* AlAs$_{2}$In$_{4}$P$_{3}$ (space group R3m), (0001) biaxial strain, ε = -2.4%: PBE ε$_{⊥}$ (normal to the (0001) plane) 1.342 %
* Fe2Si3 (space group P-4c2), +0.75% biaxial strain in the (001) plane: PBEsol lattice parameter a 5.315 Å, c lattice constant 8.332 Å, volumetric mass density 5.531 g/cm3, average nearest-neighbor distance 2.206 Å, shortest Si nearest-neighbour distance 2.190 Å, d$_{max}$ from Si to its first coordination shell 2.440 Å
* CGeSi$_{2}$ (space group Cm): PET-OMat-S (machine-learned potential) average volume per atom 15.2 Å3/atom
* O$_{4}$SiTi (space group F-43m): PBE (remark: doubtful) reciprocal of the direction-averaged inverse hole effective mass 1.657 m_0
* NbW3Si8 (space group Cmmm), +1% uniaxial strain along [010]: PBEsol mean density of states in a window of roughly ±0.4 eV centred on E$_{F}$ 0.239 states/eV per atom, ΔE vs. the undeformed cell 1.839 meV atom⁻¹, uniaxial stress (tension positive) 4.511 GPa
* Mg$_{2}$SSe (space group R3m): PBE theoretical minimum direct band gap 2.747 eV
* O$_{4}$SiSn (space group Cmmm), (001) biaxial strain, ε = +2%: PBEsol lattice parameter a 6.401 Å, lattice parameter b 6.566 Å, c lattice constant 2.920 Å, volumetric mass density 5.705 g/cm3, average nearest-neighbor distance 1.857 Å, shortest Si nearest-neighbour distance 1.800 Å
* cubic F$_{6}$Rb$_{2}$Si, uniaxial strain ε = +0.5% along [001]: r2SCAN ΔE vs. the undeformed cell 0.035 meV atom⁻¹, uniaxial stress (tension positive) 0.117 GPa
* AlCHfTa (space group P6$_{3}$mc): PBE (remark: doubtful) total energy minus that of the P-3m1 configuration in which 0% of pairs are unlike -31.12 meV atom⁻¹
* SiO2 (space group P6222), +1.5% biaxial strain in the (10-10) plane, other dimensions held: PBEsol theoretical E$_{g}$ 5.39 eV; vs observed: unstrained SiO2 (amorphous): band gap = 9.1 eV
* SSn$_{3}$Te$_{2}$ (space group I4/mmm): MACE-MPA-0 (machine-learned potential) average volume per atom 30.2 Å3/atom
* FeTe$_{2}$Zr$_{6}$ (space group P-62m), uniaxial strain ε = +1.5% along [1-100]: PET-OMat-S (machine-learned potential) ΔE vs. the undeformed cell 1.686 meV atom⁻¹, uniaxial stress (tension positive) 1.741 GPa
* Ca$_{8}$CdMgSe$_{10}$ (space group P3m1): MACE-MPA-0 (machine-learned potential) (remark: without LO-TO splitting) ω$_{max}$(Γ) 234 cm^-1
* As$_{2}$FeLiO$_{7}$ (space group C2): r2SCAN magnetic moment 0.00 μB/atom
* CaSnO2 (space group P4mm): PBEsol+D3(BJ) (remark: doubtful: it relaxed to a cell whose proportions differ from the given one's by over 8%) wavenumber of the lowest-lying optical phonon at the Brillouin zone centre (negative if imaginary) 178.5 cm^-1
* cubic CsF$_{3}$Mn (space group Pm-3m): r2SCAN Θ$_{D}$ (elastic) 338.3 K
* K$_{3}$NiO$_{4}$Rb$_{3}$ (space group P6$_{3}$mc): r2SCAN largest local magnetic moment (spin contribution) 1.610 μ_B
* AuKS (space group Cmcm), uniaxial strain ε = -1.6% along [001]: PBEsol average volume per atom 26.7 Å3/atom; vs observed: unstrained AuKS (Cmcm): volume = 26.89 Å³/atom (diffraction)
* Ag$_{2}$AuCl$_{6}$Y (space group Fm-3m): MS2 (remark: doubtful) mean density of states in a window of roughly ±0.2 eV centred on E$_{F}$ 0.142 states/eV per atom
* AgInTi$_{2}$ (space group P4mm), uniaxially strained by +2% along [100], zero transverse strain: PBEsol theoretical E$_{g}$ 0.00 eV
* Cl$_{6}$K$_{2}$W (space group Fm-3m), (001) biaxial strain, ε = -0.5%: SevenNet-0 (machine-learned potential) ΔE vs. the undeformed cell 0.064 meV atom⁻¹, mean biaxial stress (tension positive) -0.077 GPa
* GeO$_{7}$SiY$_{2}$ (space group Cm), uniaxial strain ε = -0.5% along [001]: PBE ΔE vs. the undeformed cell 0.146 meV atom⁻¹, uniaxial stress (tension positive) -0.539 GPa
* GeSiSn$_{2}$ (space group Pmm2), uniaxially strained by -2.25% along [100], zero transverse strain: PBE (remark: doubtful) mean density of states in a window of roughly ±0.2 eV centred on E$_{F}$ 0.075 states/eV per atom
* HfN$_{2}$Zr (space group P-6m2): SevenNet-0 (machine-learned potential) average volume per atom 12.0 Å3/atom
* westerveldite (AsFe): revPBE magnetic moment 0.00 μB/atom
* Ge2Si3 (space group Cm): GLLB-SC reciprocal of the direction-averaged inverse hole effective mass 0.175 m_0
* CdSeTeZn (space group R3m): PBE0@PBE theoretical minimum direct band gap 2.253 eV
* FeMnNiPd (space group P4mm): r2SCAN mean density of states in a window of roughly ±0.2 eV centred on E$_{F}$ 0.553 states/eV per atom, average electron speed at the Fermi level 4.392 10⁵ m/s, spin polarization ratio near the Fermi energy -56.20 %, largest local magnetic moment (spin contribution) 3.872 μ_B
* NbWTi2Se8 (space group P3m1), at 6 GPa: PBE+D3(BJ) theoretical E$_{g}$ 0.00 eV
* Mg2AuAg (space group Fm-3m), -1.5% biaxial strain in the (111) plane: EAM (force field) ΔE vs. the undeformed cell 5.123 meV atom⁻¹, mean biaxial stress (tension positive) -2.887 GPa
* 4H-Ge (space group P63/mmc), +2% biaxial strain in the (0001) plane, other dimensions held: PBEsol mean biaxial stress (tension positive) 3.100 GPa
* TiAl2 (space group Cmmm), -1% uniaxial strain along [010]: EAM (force field) (remark: without LO-TO splitting) ω$_{max}$(Γ) 399 cm^-1